According to BEEF-vdW, Y4AsP2Se in P2/m has a compression modulus of 81 GPa. At the TASK level, ordered SnS₁.₅Se₀.₅ in P3m1 shows a N(E) within ~0.2 eV of EF of 0.241 states/eV per atom. According to PET-OMAD-S (machine-learned potential), ordered In₀.₅Ga₀.₂₅Al₀.₂₅Sb in Amm2 (remark: without LO-TO splitting) has a highest phonon wavenumber at q = 0 (without LO–TO splitting) of 295 1/cm. At the PBEsol level, Cu2Sb-type manganese aluminum germanide (under biaxial strain of +2% in the (110) plane, other dimensions fixed) shows a N(E) within ~0.2 eV of EF of 0.586 states/eV per atom, a spin polarization P close to the Fermi level of -27.89 %, a largest on-site spin moment of 1.947 μB, a ΔE vs. the undeformed cell of 11.49 meV per atom and an average in-plane normal stress (+ tensile, − compressive) of 5.964 GPa. In the lab, unstrained MnAlGe (P4/nmm) shows an ordered moment of 1.4 μB (powder, for Mn, neutron diffraction). According to GW (G0W0 from r²SCAN), ordered CdS₀.₇₅Te₀.₁₂₅Se₀.₁₂₅ in Pm has a calculated VBM–CBM gap of 1.93 eV. At the PBEsol level, B₂CaO₃S₃Zr in P1 shows a static dielectric constant ε0 of 11.6. At the r²SCAN0 level, ordered Ba₀.₇₅Ca₀.₂₅Te in Cmmm (under biaxial strain of -2% in the (001) plane) shows a calculated VBM–CBM gap of 3.05 eV. At the PET-OMat-S+D3(BJ) (machine-learned potential) level, Li₃NbO₄ (lithium orthoniobate) in I4/mmm (under biaxial strain of +1.5% in the (110) plane) shows a V/N of 9.1 Å³ per atom. Measurements on unstrained Li3NbO4 (C2/m) find a volume of 9.48 Å³/atom (300 K, diffraction). According to SCAN, Pd₃Zr in Pm3̄m has a V/N of 15.8 Å³ per atom. As measured, Pd3Zr (P63/mmc) has a volume of 15.74 Å³/atom (diffraction). At the PBEsol level, BiCuSr in P6̄m2 shows a compression modulus of 47 GPa. At the N12 level, NaAuAl2Se4 in I-4 (remark: doubtful) shows a mean electronic dielectric constant ε∞ of 6.608 and an orientationally averaged refractive index in the long-wavelength limit of 2.571. At the SevenNet-0 (machine-learned potential) level, CuGaLaNi in R3m (remark: without LO-TO splitting) shows a highest phonon wavenumber at q = 0 (without LO–TO splitting) of 219 1/cm. At the PBEsol level, LiNbO₆S in R3 (remark: doubtful: two programs disagree under PBEsol) shows a ΔEf of -1.78 eV atom⁻¹. At the HSE12s level, Fe₂MnNi in I4/mmm (under biaxial strain of +2% in the (001) plane, other dimensions fixed) shows a total magnetic moment per atom of 2.92 Bohr magnetons per atom. At the PET-OMat-S (machine-learned potential) level, In3Ga2Sb5 in R3m shows a compression modulus of 38 GPa. At the r2SCAN level, Al₂IrMo₅ in P4̄m2 shows an electrical resistivity at 300 K of 27.5 uOhm cm. At the PET-OMat-S (machine-learned potential) level, TaNbPd10 in C2/m shows a compression modulus of 175 GPa. According to PET-MAD-S 1.6 (machine-learned potential), AlHgInTe₄ in I4̄ has a Voigt–Reuss–Hill shear modulus of 14.72 GPa, a polycrystalline Young's modulus (Hill) of 37.34 GPa, an elastic constant C11 of 39.19 GPa, an elastic constant C12 of 15.99 GPa, an elastic constant C13 of 23.29 GPa and an elastic constant C33 of 39.36 GPa. At the LDA level, NiO₆SeSr in P312 shows an average electron effective mass of 2.08 m_e. At the HSE06 level, Cu₂Y₃ in Cmmm shows a V/N of 24.6 Å³ per atom. At the PET-OMat-S (machine-learned potential) level, Al₄GaInN₆ in Cm shows a ΔEf of -1.01 eV atom⁻¹. At the WC level, ordered Hf₀.₅Ti₀.₅C in Pmmn shows a N(E) within ~0.2 eV of EF of 0.150 states/eV per atom. At the PBEsol level, Ca₆SSe₃Te₂ in C2/m (remark: without LO-TO splitting) shows a highest phonon wavenumber at q = 0 (without LO–TO splitting) of 252 1/cm. At the HSE06 level, ordered Cd₀.₆Zn₀.₄Se₀.₈Te₀.₂ in Cm (P = 4 GPa) shows a distance from Se to its farthest first-shell neighbor of 2.620 Å and a volumetric strain of -6.481 %. According to r2SCAN, NiO₂Pd in R3̄m (under biaxial strain of +1% in the (0001) plane) has a V/N of 10.7 Å³ per atom. According to WC, NiB in Cmcm (remark: doubtful: it includes the strain energy of another functional's geometry) has a ΔEf of -0.30 eV atom⁻¹. Measurements on NiB (Cmcm) find a formation enthalpy of -46.4 kJ/mol (orthorhombic, 298 K). According to PBEsol, D03 Fe₃Ga ([001]–[110] shear strain: +2.25%) has a total magnetic moment per atom of 1.47 Bohr magnetons per atom. At the mBEEF level, CaRuSe₆Sr₂ in I4/m shows a V/N of 26.4 Å³ per atom. According to PBEsol, InLiMgO₃ in Imm2 has a Voigt–Reuss–Hill shear modulus of 82.52 GPa, a polycrystalline Young's modulus (Hill) of 205.1 GPa, a Poisson's ratio (Voigt–Reuss–Hill average) of 0.243, a polycrystalline longitudinal sound velocity of 6.797 km s⁻¹ and a shear sound speed (polycrystalline) of 3.961 km s⁻¹. According to vdW-DF3-opt2, Si₄TaTi₃ in Pmm2 (remark: doubtful: it includes the strain energy of another functional's geometry) has a ΔEf of -0.45 eV atom⁻¹. At the r2SCAN level, FrCs2ScF6 in I4/m shows a ΔEf of -3.53 eV atom⁻¹. At the EAM (force field) level, h-Al₂Ti (under biaxial strain of -2% in the (100) plane) shows a frequency of the lowest Γ-point optical mode (negative values denote imaginary frequencies) of 193.7 1/cm.